Computed values

Q: What does CHGNet 0.3.0 (machine-learned potential) give for double perovskite Sr₂YTaO₆ (at 8 GPa)?
A: The cell volume per atom is 13.7 Å3/atom.
As measured, Sr2YTaO6 (P21/c) at ambient pressure has a volume of 14.04 Å³/atom (293 K, diffraction).